DFT results

PBE predicts that Hf5Zr2N7 (C2/m) (-1% biaxial strain in the (010) plane) has a density of states within about 0.4 eV of the Fermi level of 0.302 states/eV per atom, an energy relative to the unstrained cell of 4.234 meV/atom and a mean in-plane stress, positive in tension of -5.464 GPa.
PBEsol predicts that Sc2TiBiO6 (R3) has a bulk modulus of 152 GPa.
PBE+D3(BJ) gives ZrPtSe4 (P-3m1) an energy of formation of -0.86 eV per atom.
PBEsol gives tetragonal AsGa2N (P-4m2, tetragonal) (at the lattice parameters of Ga2NP) a shear modulus (Hill average) of 36.81 GPa, a Young's modulus (Hill average) of 101.5 GPa, an elastic constant C11 of 165.0 GPa, an elastic constant C12 of 142.2 GPa, an elastic constant C13 of 115.3 GPa and an elastic constant C33 of 178.3 GPa.
PBEsol predicts that Ti3C2F (P-4m2) (+3.38% shear strain between [100] and [001]) has a mean distance to the nearest neighbour of 2.140 Å, a shortest distance from C to its first shell of neighbours of 2.109 Å and a longest distance from C to its first shell of neighbours of 2.207 Å.
PBE+D3(BJ)+U gives tetragonal CuNdO2 (I4_1/amd, tetragonal) a theoretical band gap of 0.00 eV. When CuNdO2 (R-3m) is measured, the optical gap is 3.14 eV (powder).
PBEsol+D3(BJ) predicts that tetragonal O2SbTl (P4mm, tetragonal) ((001) in-plane biaxial strain of -0.75%) has a volume of 17.0 Å³ per atom.
PBEsol gives 3R-CuO2Sc a lowest optical phonon at the zone centre (negative if imaginary) of 134.7 cm⁻¹, a mean electronic relative permittivity of 6.066 and a long-wavelength refractive index (mean over directions) of 2.463.
LDA predicts that rhombohedral HgI4Pb (R-3m, rhombohedral) has a volume of 36.7 Å³ per atom.
PBEsol predicts that trigonal MoN3TiV (P3m1, trigonal) (remark: doubtful: it includes the strain energy of another functional's geometry) has an energy of formation of -1.38 eV per atom.
MACE-MPA-0 (machine-learned potential) predicts that hexagonal CoPtSSe (P-6m2, hexagonal) (remark: not the ground state) has an energy of formation of -0.04 eV per atom.
PBE gives trigonal As3In6PSb2 (P3m1, trigonal) ((0001)-plane biaxial strain: +2.4%, cell clamped out of plane) (remark: doubtful: the k-mesh, or the interpolation on it, may be too coarse) a shortest distance from Sb to its first shell of neighbours of 3.149 Å and a longest distance from Sb to its first shell of neighbours of 3.192 Å.
PBE gives rhombohedral CaMnO2 (R-3m, rhombohedral) (remark: not the ground state) a volume of 12.5 Å³ per atom.
MACE-MPA-0+D3(BJ) (machine-learned potential) gives tetragonal ordered CdSe0.5Te0.5 (P-4m2, tetragonal) a volume of 31.8 Å³ per atom.
r²SCAN predicts that SrMgSi (P4/nmm) has a volume of 25.8 Å³ per atom.
PBEsol gives tetragonal S5TaV (I4mm, tetragonal) (pressurized to 3 GPa) a density of states within about 0.2 eV of the Fermi level of 0.542 states/eV per atom.
PBE predicts that perovskite-type BRh3Sc has a density of 8.660 g/cm³, a mean distance to the nearest neighbour of 2.230 Å, a lattice constant a of 4.119 Å and a mean distance from the Sc site to its 12 nearest neighbours of 2.913 Å. In the lab, it shows a = 4.08 Å (powder).
r²SCAN predicts that β-CrO4P ((001) in-plane biaxial strain of -3%) (remark: not the ground state) has a mean electron mass of 1.51 electron masses.
EAM (force field) gives tetragonal CoFe9Pd2 (P4/mmm, tetragonal) ((001) in-plane biaxial strain of +1.5%) a volume of 12.2 Å³ per atom.
r²SCAN gives monoclinic PtSSe (Cm, monoclinic) a density of states within about 0.4 eV of the Fermi level of 0.118 states/eV per atom.
LDA predicts that tetragonal Al2MgS2Se2 (I4_1md, tetragonal) has a hole mass (harmonic mean over directions) of 0.465 m_e.
PBE+D3(BJ) gives hexagonal Al2NP (P-6m2, hexagonal) an energy of formation of 0.04 eV per atom.
PET-OMat-S (machine-learned potential) predicts that Co2RhAl (Immm) has a volume of 12.4 Å³ per atom.
PBEsol gives rhombohedral CoO2Zn (R-3m, rhombohedral) (C2/m before relaxation) a density of states within about 0.2 eV of the Fermi level of 0.625 states/eV per atom, a mean Fermi velocity of 1.485 10⁵ m/s, a largest spin moment on one atom of 2.523 μB and an energy relative to the P3m1 structure of 66.57 meV/atom.